DFT results

As measured, BiSI (Pnma) has an optical gap of 1.56 eV (light polarised E parallel to c). Calculations on demicheleite-(I) (BiSI) in Pnma with HSE06 yield a calculated band gap of 2.4 eV.
Calculations on defect chalcopyrite HgAl2Se4 in #82 with HSE06 yield a calculated band gap of 2.4 eV.
With r²SCAN, we obtain for BaYO(BO3) in #174 a calculated band gap of 4.4 eV.
Measurements on IrSi3P3 (Cm) find a smallest direct gap of 1.8 eV (powder, diffuse reflectance). With DD-r²SCANH with spin-orbit coupling, we obtain for IrSi3P3 in #1 a calculated band gap of 1.4 eV.
With PBE, we obtain for LiTlSnTe2 in #129 a calculated band gap of 0.4 eV.
With HSE06, we obtain for TlIn3Br4 in #59 a calculated band gap of 1.7 eV.
In the lab, ThOSe (P4/nmm) shows a band gap of 1.65 eV (single crystal, single-crystal optical absorption). With HSE06, we obtain for ThOSe in #129 a calculated band gap of 1.6 eV.
Calculations on ThBeGa2Si in I4mm with r²SCAN yield a calculated band gap of 0.0 eV.
Calculations on Sr3OI3Cl in #2 with G0W0 with spin-orbit coupling yield a calculated band gap of 5.5 eV.
Calculations on K2Sc2Se3S in #160 with HSE06 yield a calculated band gap of 2.2 eV.
When BiTeCl (P63mc) is measured, the band gap is 0.77 eV (an absorption edge that doping may raise slightly, at 5 K, by infrared transmission, on thin flakes). Calculations on BiTeCl in Pnma with HSE06 yield a calculated band gap of 1.9 eV.
With r²SCAN, we obtain for CuFeSe2 in #122 a calculated band gap of 0.4 eV.
With r²SCAN, we obtain for NaBaCoH6 in #129 a calculated band gap of 2.2 eV.
Calculations on zircon-type CaCrO4 with HSE06 yield a calculated band gap of 3.7 eV.
Calculations on LaC6 in #194 with r²SCAN yield a calculated band gap of 0.0 eV.
Calculations on Zn2P3Cl in #15 with DD-r²SCANH with spin-orbit coupling yield a calculated band gap of 2.6 eV.
Calculations on LiSGaF (LiSrGaF6) in #163 with r²SCAN+rVV10 yield a calculated band gap of 7.5 eV.
With r²SCAN, we obtain for half-Heusler TiRhSb in #216 a calculated band gap of 0.9 eV.
Calculations on TlCrSe2 in #164 with HSE06 yield a calculated band gap of 0.0 eV.
With r²SCAN, we obtain for Ra2YPaO6 in #225 a calculated band gap of 3.9 eV.
Measurements on Ca3N2 (α, anti-bixbyite, Ia-3) find a band gap of 1.55 eV. Calculations on Ca3N2 in R-3c with HSE06 yield a calculated band gap of 1.7 eV.
Calculations on LaRe4Ge2 in #141 with r²SCAN yield a calculated band gap of 0.0 eV.
Calculations on Zr2Tc3Co in R-3m (no spin) with r²SCAN yield a calculated band gap of 0.0 eV.
In experiments on BaAl(BO3)F2 (P-62c), the optical gap is 7.52 eV (UV absorption edge). With HSE06, we obtain for BaAl(BO3)F2 in P-62c a calculated band gap of 8.3 eV.
With HSE06, we obtain for SnF2 in #136 a calculated band gap of 3.5 eV.
With HSE06, we obtain for Ba2CaI3Cl3 in #157 a calculated band gap of 4.8 eV.
Experiment gives InPO4 (Cmcm) a band gap of 4.5 eV (orthorhombic). With HSE06, we obtain for CrVO4-type InPO4 in Cmcm a calculated band gap of 4.3 eV.
Calculations on Na3HS in #167 with r²SCAN yield a calculated band gap of 3.9 eV.
With HSE06, we obtain for SrO2 in #139 a calculated band gap of 4.7 eV.
With G0W0 with spin-orbit coupling, we obtain for CaHSeI in #156 a calculated band gap of 5.7 eV.
In experiments on TiO2 (C2/m), the band gap is 3.0 eV (TiO2 (B), n-type). Calculations on TiO2(B) in C2/m with HSE06 yield a calculated band gap of 4.3 eV.
With rev-vdW-DF2, we obtain for WI4F2 in #139 (spin-paired calculation) a calculated band gap of 0.0 eV.